{"formula": "ZrTa3C4", "sg": "C2/m, #12", "case": "+0.8% uniaxial strain along [100]", "xc": "DFT-r2SCAN", "cell volume per atom [A^3/atom]": 11.6}
{"formula": "BaPbCoGe2", "sg": "I4mm, #107", "xc": "SevenNet-l3i5 (machine-learned potential)", "formation enthalpy [eV/atom]": -0.26}
{"formula": "Ru2Ge3", "sg": "R-3c, #167", "case": "+0.5% biaxial strain in the (10-10) plane", "xc": "MACE-MPA-0 (machine-learned potential)", "energy relative to the unstrained structure [meV atom⁻¹]": 0.550, "mean in-plane normal stress in the tension-positive convention [GPa]": 1.044}
{"formula": "TiAg3", "sg": "Fm-3m, #225", "xc": "DFT (LDA)", "formation enthalpy [eV/atom]": 0.05}
{"formula": "Rh5Co", "sg": "P-3m1, #164", "xc": "MACE-MPA-0 (machine-learned potential)", "cell volume per atom [A^3/atom]": 13.8}
{"formula": "BeMn4Se3Te2", "sg": "Imm2, #44", "xc": "DFT-HSE06", "remark": "not the ground state", "maximum local spin moment [μ_B]": 4.553}
{"formula": "SnAt2", "sg": "P63mc", "xc": "r²SCAN+rVV10", "formation enthalpy [eV/atom]": -0.64}
{"formula": "Au2Cu3NiSn2", "sg": "Amm2", "xc": "r²SCAN+rVV10", "cell volume per atom [A^3/atom]": 15.4}
{"formula": "Sc6CoNi", "sg": "Pmmm, #47", "case": "-1.2% uniaxial strain along [010]", "xc": "DFT-PBEsol", "cell volume per atom [A^3/atom]": 19.4}
{"formula": "VW4Si3", "sg": "I4/mcm, #140", "xc": "OFR2", "remark": "doubtful: it includes the strain energy of another functional's geometry", "formation enthalpy [eV/atom]": -0.28}
{"formula": "La2Li3AlPb4", "sg": "P-4m2, #115", "xc": "PET-OMat-S (machine-learned potential)", "softest optical mode frequency at q = 0 (negative if unstable) [cm-1]": 38.70}
{"formula": "RhFe7", "sg": "Fm-3m, #225", "xc": "DFT-r2SCAN", "electronic DOS in a window of about ±0.2 eV centered on the Fermi energy [states/eV per atom]": 0.800, "spin polarisation in the vicinity of the Fermi level [%]": -63.21, "maximum local spin moment [μ_B]": 3.016}
{"formula": "PuPt2", "sg": "Fd-3m", "xc": "DFT-PBEsol", "softest optical mode frequency at q = 0 (negative if unstable) [cm-1]": 53.39}
{"formula": "GaVO4", "sg": "I41/amd, #141", "xc": "PET-MAD-S 1.6+D3(BJ) (machine-learned potential)", "remark": "without LO-TO splitting", "ω_max(Γ) [cm-1]": 997}
{"formula": "NbIr", "sg": "P4/mmm", "case": "-1.6% biaxial strain in the (100) plane", "xc": "DFT-r2SCAN", "electronic DOS in a window of about ±0.2 eV centered on the Fermi energy [states/eV per atom]": 0.759, "⟨vF⟩ [10⁵ m/s]": 6.465, "mean in-plane normal stress in the tension-positive convention [GPa]": -8.807}
{"formula": "monoclinic tetrathiafulvalene (C6H4S4)", "case": "at 1 GPa", "xc": "r²SCAN+rVV10", "cell volume per atom [A^3/atom]": 12.7, "expt.": "C6H4S4 (P21/c) at ambient pressure: volume 14.38 Å³/atom (290 K, diffraction)"}
{"formula": "LaGaO3", "sg": "Pm-3m", "xc": "vdW-DF-C09", "cell volume per atom [A^3/atom]": 11.7, "expt.": "LaGaO3 (Pnma): volume 11.74 Å³/atom (diffraction)"}
{"formula": "Hf3MoCo2Ge3", "sg": "Amm2, #38", "xc": "DFT-r2SCAN", "density ρ [g/cc]": 11.41, "mean NN distance [angstrom]": 2.532, "a [angstrom]": 3.668, "b lattice parameter [angstrom]": 11.25, "c lattice constant [angstrom]": 6.820, "average Mo-site bond length (12 nearest neighbors) [angstrom]": 2.828}
{"formula": "Li2MnSiSe4", "sg": "I-42m, #121", "case": "+1.5% biaxial strain in the (001) plane", "xc": "r²SCANh", "magnetic moment per atom [μB/atom]": 0.62}
{"formula": "C4H4O2", "sg": "P21", "case": "at 2 GPa", "xc": "DD-r²SCANH", "calculated E_gap [eV]": 6.76}
{"formula": "ZrSe", "sg": "P-62m, #189", "xc": "MS0", "formation enthalpy [eV/atom]": -1.07}
{"formula": "MnCoFe2", "sg": "P4/mmm, #123", "case": "+0.75% uniaxial strain along [001]", "xc": "rSCAN", "electronic DOS in a window of about ±0.2 eV centered on the Fermi energy [states/eV per atom]": 0.495, "⟨vF⟩ [10⁵ m/s]": 2.677, "spin polarisation in the vicinity of the Fermi level [%]": 61.77, "maximum local spin moment [μ_B]": 2.760}
{"formula": "C23H11F5Te2S2", "sg": "P-1, #2", "xc": "DFT (LDA)", "remark": "doubtful", "hole eff. mass (directional harmonic avg.) [m_e]": 2.972}
{"formula": "Ag2InBiI6", "sg": "R3, #146", "case": "on the lattice of K2InBiI6", "xc": "mBEEF", "effective mass of electrons [m_e]": 0.51}
{"formula": "C6H18SSi2", "sg": "C2/c, #15", "case": "at 8 GPa", "xc": "PBEsol+D3(BJ)", "calculated direct band gap [eV]": 4.566}
{"formula": "bcc Sn", "sg": "Im-3m, #229", "xc": "DFT-r2SCAN", "electronic DOS in a window of about ±0.2 eV centered on the Fermi energy [states/eV per atom]": 0.554, "⟨vF⟩ [10⁵ m/s]": 15.45}
{"formula": "Hf6CO2", "sg": "P-31m, #162", "xc": "PET-MAD-S 1.6 (machine-learned potential)", "remark": "without LO-TO splitting", "ω_max(Γ) [cm-1]": 588}
{"formula": "Mg4Ir3RhPt4Zn4", "sg": "P-43m, #215", "xc": "MACE-MPA-0 (machine-learned potential)", "compression modulus [GPa]": 158}
{"formula": "ordered Na0.8Li0.2I", "sg": "R-3m, #166", "case": "+1% biaxial strain in the (11-20) plane", "xc": "DFT-HSE06", "cell volume per atom [A^3/atom]": 33.1}
{"formula": "MnAg3", "sg": "Pm-3m, #221", "xc": "DFT-PBEsol", "remark": "not the ground state; without LO-TO splitting", "ω_max(Γ) [cm-1]": 185}
{"formula": "Co9Cu5", "sg": "Amm2, #38", "case": "+1.2% biaxial strain in the (001) plane", "xc": "SevenNet-0 (machine-learned potential)", "energy relative to the unstrained structure [meV atom⁻¹]": 1.913, "mean in-plane normal stress in the tension-positive convention [GPa]": 2.219}
{"formula": "PdNiSb4", "sg": "P4/mmm", "xc": "DFT-r2SCAN", "cell volume per atom [A^3/atom]": 22.7}